First-principles data

[r2SCAN+rVV10] Ra7SrO8 (space group P4/mmm, tetragonal): mean atomic volume = 22.4 A^3/atom
[HSEsol] KHgAs (space group P63/mmc, hexagonal): mean atomic volume = 29.3 A^3/atom [observed: volume = 29.24 Å³/atom (diffraction)]
[r2SCAN+rVV10] Y(OH)F2·H2O (space group Pnma, orthorhombic): mean atomic volume = 8.9 A^3/atom
[r2SCAN+rVV10] rutile HfO2 (space group P42/mnm): mean atomic volume = 12.5 A^3/atom [observed: HfO2 (P21/c): volume = 11.53 Å³/atom (diffraction)]
[DFT (r2SCAN)] LiLuGe2O6 (space group P312, trigonal): mean atomic volume = 10.2 A^3/atom
[DFT (r2SCAN)] Li3PtGe (space group P-6, hexagonal): mean atomic volume = 15.2 A^3/atom
[DFT (r2SCAN)] Na5InS4 (space group Pmmn, orthorhombic): mean atomic volume = 25.6 A^3/atom
[r2SCAN+D4] YTiCl7 (space group R3): mean atomic volume = 27.5 A^3/atom
[DFT (r2SCAN)] SrAl2O(BO3)2 (space group R32, rhombohedral): mean atomic volume = 13.9 A^3/atom [observed: volume = 13.84 Å³/atom (diffraction)]
[DFT (r2SCAN)] Li5OCl3 (space group P4/mmm): mean atomic volume = 14.1 A^3/atom
[hybrid DFT (HSE06)] CaCN2 (space group R-3m): mean atomic volume = 14.6 A^3/atom [observed: volume = 14.54 Å³/atom (diffraction)]
[DFT-PBE] DyAuGa (space group Pnma, orthorhombic): mean atomic volume = 20.9 A^3/atom
[r2SCAN+rVV10] HfMoO4(TeO3) (space group P3): mean atomic volume = 17.7 A^3/atom
[r2SCAN+U] Ca5Mn3O8 (space group F222, orthorhombic): mean atomic volume = 12.7 A^3/atom
[DFT (r2SCAN)] Fe8Co2Be5Si5 (space group I4/m, tetragonal), spin-restricted: mean atomic volume = 9.5 A^3/atom
[r2SCAN+U+rVV10] NaMnO2 (space group P21/c): mean atomic volume = 10.5 A^3/atom [observed: NaMnO2 (C2/m): volume = 10.70 Å³/atom (diffraction)]
[r2SCAN+rVV10] AlPO4 (space group R-3m): mean atomic volume = 14.8 A^3/atom [observed: AlPO4 (P3221): volume = 12.88 Å³/atom (298 K, diffraction)]
[DFT-PBE] NdTeBr (space group Pmmn, orthorhombic): mean atomic volume = 42.1 A^3/atom
[DFT (r2SCAN)] NaEuPO4 (space group P-3m1, trigonal): mean atomic volume = 13.1 A^3/atom
[DFT (r2SCAN)] TaNi3 (space group I4/mmm, tetragonal): mean atomic volume = 12.0 A^3/atom [observed: TaNi3 (Pmmn): volume = 12.34 Å³/atom (diffraction)]
[r2SCAN+U] VReCl6 (space group P-31m, trigonal): mean atomic volume = 27.6 A^3/atom
[r2SCAN+U] FeMoF6 (space group P4/m): mean atomic volume = 15.1 A^3/atom
[DFT-PBE] SrSi2O2N2 (space group Cmc21, orthorhombic): mean atomic volume = 12.7 A^3/atom
[r2SCAN+rVV10] Sr5In3 (space group I4/mcm): mean atomic volume = 39.0 A^3/atom [observed: volume = 39.25 Å³/atom (diffraction)]
[DFT-PBE] Li3Ni8B6 (space group C222, orthorhombic): mean atomic volume = 10.2 A^3/atom
[DFT (r2SCAN)] PbMo6Se6S2 (space group P1): mean atomic volume = 21.1 A^3/atom
[DFT (r2SCAN)] LaAuSn (space group P-62m), no spin: mean atomic volume = 25.9 A^3/atom
[DFT (r2SCAN)] ErPt2Au (space group P4/mmm): mean atomic volume = 17.4 A^3/atom
[DFT-PBEsol] HoAg2Si2 (space group I4/mmm, tetragonal): mean atomic volume = 17.7 A^3/atom
[r2SCAN+rVV10] Cs2RbInO3 (space group C2/m, monoclinic): mean atomic volume = 23.5 A^3/atom
[DFT (r2SCAN)] SrCa3Cu (space group Cmcm, orthorhombic): mean atomic volume = 37.2 A^3/atom
[hybrid DFT (HSE06)] BaZnF4 (space group I41/a): mean atomic volume = 16.9 A^3/atom [observed: BaZnF4 (Cmc21): volume = 14.79 Å³/atom (50 K, diffraction)]